Within DFT (PBE), the (010) face of orthorhombic Na2MnCl4 (Pbam) (12.0 Å film) is found to have an ionization potential (IP) of 5.7 eV.
The (010) face of orthorhombic TiNbSi4 (Amm2) (7.0 Å film) was studied in DFT (PBE), where its vacuum work function equals 4.5 eV.
The (0001) face of rhombohedral Y2O3 (R-3c) (14.9 Å film) was studied in DFT-LDA, where its ionization potential (IP) equals 3.8 eV.
monoclinic CoPt (C2/m) was studied in DFT (PBEsol), where its unit cell dimension a equals 8.777 angstrom, its cell parameter along the b axis equals 2.665 angstrom, its unit cell dimension c equals 4.514 angstrom, its D_calc equals 16.33 g cm⁻³, its average nearest-neighbour interatomic distance equals 2.553 angstrom and its conventional unit cell angle β equals 101.8 °. When CoPt (P4/mmm) is measured, the density is 15.7 g/cm³ (permanent-magnet alloy, 76.7 wt% Pt).
Within BLYP, the (10-10) surface of L11 PtCu (R-3m) (6.2 Å film) is found to have a D(E) averaged from about 0.2 eV below to about 0.2 eV above E_F of 0.749 states/eV per atom.
Within optB86b-vdW, a neutral H interstitial in CrSi (P213) (32-atom cell) is found to have a D(E) averaged from about 0.4 eV below to about 0.4 eV above E_F of 0.974 states/eV per atom, a spin polarisation near the Fermi level of 0.17 %, a total spin moment per cell of 0.118 Bohr magnetons and a maximum atom-resolved spin moment of 0.011 Bohr magnetons.
Within MACE-MPA-0 (machine-learned potential), the (11-20) face of trigonal Ge5Sn (P3m1) (8.2 Å film, hydrogen-capped) is found to have an E_surf with the bulk solid and H2 molecules as reference states of 0.314 J/m^2.
The (001) face of cubic ZrB12 (Fm-3m) (3.7 Å film) was studied in DFT (PBEsol), where its average nearest-neighbour interatomic distance equals 1.747 angstrom, its distance between the top and bottom atomic planes of the slab equals 2.465 angstrom and its minimum interatomic distance equals 1.646 angstrom.
The (110) face of fluorite-type PtAl2 (Fm-3m) (10.4 Å film) was studied in PET-OMAD-S (machine-learned potential), where its surface energy γ equals 1.5 J/m^2.
Within DFT (PBE), the (110) face of tetragonal ordered Ta0.5Nb0.5Ru (P4/mmm) (4.3 Å film) is found to have a surface energy γ of 2.3 J/m^2.
Within SevenNet-l3i5+D3(BJ) (machine-learned potential), Te4Se5 (P1) is found to have a Θ_D (elastic) of 122.5 K.
Within r2SCAN meta-GGA, monoclinic Al2Ga2AsPSb2 (Pm) is found to have a modulus of rigidity (Hill average) of 39.52 GPa, a Hill-averaged Young's modulus of 98.64 GPa, a frequency of the highest optical mode at Γ in the computed cell of 375.0 cm-1, a mixing enthalpy with respect to Pm AlGaPSb and Pm AlGaAsSb of 2.017 meV atom⁻¹, a Hill-averaged Poisson ratio of 0.248 and a calculated Vickers hardness (empirical relation) of 5.967 GPa.
Within r2SCAN meta-GGA, W at the Nb position (WNb) (site 2 of 2) in tetragonal TiTaNb2C4 (P4mm) (1 in 8) is found to have a D(E) averaged from about 0.4 eV below to about 0.4 eV above E_F of 0.326 states/eV per atom.
Within DFT (PBEsol), a 2D slab of Bi2Sb4Te6Se3 is found to have a ΔH_f of -0.2 eV atom⁻¹.
Within DFT (PBEsol), the (11-20) surface of MgBi (P-6m2) (9.1 Å film) is found to have a D(E) averaged from about 0.2 eV below to about 0.2 eV above E_F of 0.344 states/eV per atom.
Hg at the Tl position (HgTl) (next to 3 Se and 1 Tl) in trigonal Tl2Ga2Se3Te (P3m1) (1 in 8) was studied in DFT-LDA, where its calculated electronic gap between occupied and empty levels equals 0.000 eV.
Within DFT (PBE), the (100) surface of BaCuNiAs2 (I-4m2) (6.3 Å film) is found to have an average nearest-neighbour interatomic distance of 2.548 angstrom, a distance between the top and bottom atomic planes of the slab of 4.695 angstrom and a minimum interatomic distance of 2.292 angstrom.
Within DFT (PBE), orthorhombic PtPdGeSi (Pmn2_1) (remark: doubtful: it includes the strain energy of another functional's geometry) is found to have a ΔH_f of -0.5 eV atom⁻¹.
Within DFT (PBEsol), orthorhombic Ta2Nb2AsP3 (Pmm2) is found to have a ΔH_f of -1.0 eV atom⁻¹.
monoclinic Sb2OTe2 (C2/m) was studied in SevenNet-l3i5+D3(BJ) (machine-learned potential), where its volume per atom equals 26 Å³/atom.
Within DFT (PBEsol), the (10-10) surface of BaTl2 (P63/mmc) (18.2 Å film) is found to have a vacuum work function of 4.0 eV.
tetragonal Hf2TiN3 (I4/mmm) was studied in PW91, where its D(E) averaged from about 0.4 eV below to about 0.4 eV above E_F equals 0.355 states/eV per atom.
trigonal NaTiWO4 (P3m1) was studied in DFT-LDA (remark: doubtful: it includes the strain energy of another functional's geometry), where its ΔH_f equals -2.5 eV atom⁻¹.
WHf3S5Se3 (Pm) was studied in r2SCAN meta-GGA, where its D(E) averaged from about 0.4 eV below to about 0.4 eV above E_F equals 0.296 states/eV per atom.
Within DFT (PBEsol), a neutral Ga antisite on the Sn site (GaSn) in orthorhombic Ca2GaSn (Amm2) (28-atom cell) is found to have a displacement d_max of the most displaced host atom of 0.115 angstrom.
Ga at the Si position (GaSi) (next to 4 Ir and 6 Si) in trigonal CoIr2Si6 (P-3m1) (1 in 24) was studied in DFT (PBE), where its energy of substitution equals 0.3 eV.
The (010) face of orthorhombic SiO2 (Pna2_1) (7.1 Å film) was studied in DFT (PBE) (remark: doubtful: it includes the strain energy of another functional's geometry), where its surface energy γ equals 1.8 J/m^2. Experimentally, SiO2 (phase not stated) has a mean surface energy of 0.307 J/m² (silica).
Within optB88-vdW, a sheet of 24H-CdI2 (P3m1) (4 layers) is found to have a calculated minimum direct energy gap of 2.621 eV. As measured, CdI2 (P63mc) has a smallest direct gap of 3.8 eV (at an unstated temperature, by optical reflectivity, on a single crystal).
Within PW91, the (111) face of CaF2-type CoSi2 (6.1 Å film) is found to have a D(E) averaged from about 0.2 eV below to about 0.2 eV above E_F of 0.562 states/eV per atom.
Within DFT (PBE), tetragonal InGa2AsP2 (P4mm) is found to have a volume per atom of 20 Å³/atom.
Within r2SCAN+rVV10, the (001) face of orthorhombic Pd2Ga (Pnma) (7.8 Å film) is found to have a D(E) averaged from about 0.2 eV below to about 0.2 eV above E_F of 0.316 states/eV per atom.
The (11-20) face of trigonal Si3GeSn2 (P3m1) (4.1 Å film, hydrogen-capped) was studied in DFT (PBEsol), where its ionization potential (IP) equals 5.0 eV.